K2S2O6 (P321): calculated and measured properties

Density
- measured: 2.276 g/cm³ (trigonal)
- calculated, r2SCAN+rVV10: 2.39 g/cm³
- calculated, r²SCAN: 2.28 g/cm³

Formation energy
- measured: -413.6 kcal/mol, or -1.794 eV/atom (formation enthalpy, 298 K)
- calculated, r2SCAN+rVV10: -1.812 eV/atom
- calculated, r²SCAN: -1.776 eV/atom

Volume
- measured: 17.40 Å³/atom (diffraction)
- calculated, r²SCAN: 17.36 Å³/atom
- calculated, r2SCAN+rVV10: 16.58 Å³/atom